{"compound": "CaCdBiF", "space_group": "P4/nmm", "method": "PBEsol", "remark": "without LO-TO splitting", "highest-frequency Γ mode without LO–TO splitting [cm-1]": 217}
{"compound": "GeZrSi2O8", "space_group": "I-4m2", "method": "SevenNet-0 (machine-learned potential)", "remark": "without LO-TO splitting", "highest-frequency Γ mode without LO–TO splitting [cm-1]": 1022}
{"compound": "ErTaC2", "space_group": "R-3m", "method": "SevenNet-0 (machine-learned potential)", "remark": "without LO-TO splitting", "highest-frequency Γ mode without LO–TO splitting [cm-1]": 663}
{"compound": "GaAlAsSb", "space_group": "R3m", "system": "biaxially strained by +0.8% in the (0001) plane", "method": "PET-OMAD-S (machine-learned potential)", "remark": "without LO-TO splitting", "highest-frequency Γ mode without LO–TO splitting [cm-1]": 349}
{"compound": "ZnTe", "space_group": "F-43m", "experimental value": "highest zone-centre phonon 177 cm⁻¹ (zinc blende, single crystal, 300 K, off-resonance Raman)", "method": "PBEsol", "remark": "without LO-TO splitting", "highest-frequency Γ mode without LO–TO splitting [cm-1]": 182}
{"compound": "PdPt3O3Te", "space_group": "Pm", "method": "PBEsol", "remark": "without LO-TO splitting", "highest-frequency Γ mode without LO–TO splitting [cm-1]": 587}
{"compound": "Ba2TiSiO6", "space_group": "Fm-3m", "method": "r2SCAN+D3(BJ)", "remark": "without LO-TO splitting", "highest-frequency Γ mode without LO–TO splitting [cm-1]": 724}
{"compound": "KBe2BO3Cl2", "space_group": "R32", "method": "SevenNet-l3i5 (machine-learned potential)", "remark": "without LO-TO splitting", "highest-frequency Γ mode without LO–TO splitting [cm-1]": 1242}
{"compound": "Se", "space_group": "P3_121", "experimental value": "highest zone-centre phonon 237 cm⁻¹ (Raman-active A1 mode)", "method": "PBE+D3(BJ)", "remark": "without LO-TO splitting", "highest-frequency Γ mode without LO–TO splitting [cm-1]": 203}
{"compound": "Na3AgO", "space_group": "Pm-3m", "method": "PBEsol", "remark": "without LO-TO splitting", "highest-frequency Γ mode without LO–TO splitting [cm-1]": 343}
{"compound": "Zn2STe", "space_group": "P-4m2", "system": "-1.5% biaxial strain in the (110) plane", "method": "rev-vdW-DF2", "remark": "without LO-TO splitting", "highest-frequency Γ mode without LO–TO splitting [cm-1]": 259}
{"compound": "α-GeTe", "system": "biaxially strained by -0.75% in the (0001) plane", "experimental value": "unstrained GeTe (rhombohedral, R3m): highest zone-centre phonon 122 cm⁻¹ (A1 mode, Raman)", "method": "PET-OMat-S (machine-learned potential)", "remark": "without LO-TO splitting", "highest-frequency Γ mode without LO–TO splitting [cm-1]": 153}
{"compound": "RhCu", "space_group": "P-6m2", "method": "MACE-MPA-0 (machine-learned potential)", "remark": "without LO-TO splitting", "highest-frequency Γ mode without LO–TO splitting [cm-1]": 224}
{"compound": "LiO3Cl", "space_group": "P2_1/m", "method": "PBEsol+D3", "remark": "doubtful: it relaxed to a cell whose proportions differ from the given one's by over 8%; without LO-TO splitting", "highest-frequency Γ mode without LO–TO splitting [cm-1]": 990}
{"compound": "SrIr2", "space_group": "Fd-3m", "method": "PET-OMat-S (machine-learned potential)", "remark": "without LO-TO splitting", "highest-frequency Γ mode without LO–TO splitting [cm-1]": 175}
{"compound": "anatase HfO2", "system": "ε_biax = +1% in the (001) plane, all other strains zero", "experimental value": "unstrained HfO2 (P21/c): highest zone-centre phonon 773 cm⁻¹ (Raman scattering)", "method": "PBEsol", "remark": "without LO-TO splitting", "highest-frequency Γ mode without LO–TO splitting [cm-1]": 625}
{"compound": "Cs2HfWCl6", "space_group": "P-3m1", "method": "PBE", "remark": "without LO-TO splitting", "highest-frequency Γ mode without LO–TO splitting [cm-1]": 262}
{"compound": "IrCoNiSi6", "space_group": "I4mm", "method": "MACE-MPA-0 (machine-learned potential)", "remark": "without LO-TO splitting", "highest-frequency Γ mode without LO–TO splitting [cm-1]": 359}
{"compound": "Mg2Pd", "space_group": "P6_222", "method": "PET-OMat-S (machine-learned potential)", "remark": "without LO-TO splitting", "highest-frequency Γ mode without LO–TO splitting [cm-1]": 276}
{"compound": "Li3RuC4", "space_group": "Immm", "method": "MACE-MPA-0 (machine-learned potential)", "remark": "doubtful: it relaxed to a cell whose proportions differ from the given one's by over 8%; without LO-TO splitting", "highest-frequency Γ mode without LO–TO splitting [cm-1]": 1601}
{"compound": "wurtzite AlN", "space_group": "P6_3mc", "experimental value": "AlN (F-43m): highest zone-centre phonon 646 cm⁻¹ (film, infrared spectroscopic ellipsometry)", "method": "PBE", "remark": "without LO-TO splitting", "highest-frequency Γ mode without LO–TO splitting [cm-1]": 706}
{"compound": "trigonal Te", "system": "applied [1-100]–[0001] shear of +3%", "experimental value": "unstrained Te (crystalline tellurium, P3121): highest zone-centre phonon 142 cm⁻¹ (Raman scattering)", "method": "optB88-vdW", "remark": "without LO-TO splitting", "highest-frequency Γ mode without LO–TO splitting [cm-1]": 126}
{"compound": "ScGaN2", "space_group": "P4/mmm", "system": "at the lattice parameters of ScAlN2", "method": "PET-OMAD-S (machine-learned potential)", "remark": "without LO-TO splitting", "highest-frequency Γ mode without LO–TO splitting [cm-1]": 593}
{"compound": "Cd5ZnS5Se", "space_group": "P3m1", "system": "pressure: 1.5 GPa", "method": "PBE", "remark": "without LO-TO splitting", "highest-frequency Γ mode without LO–TO splitting [cm-1]": 295}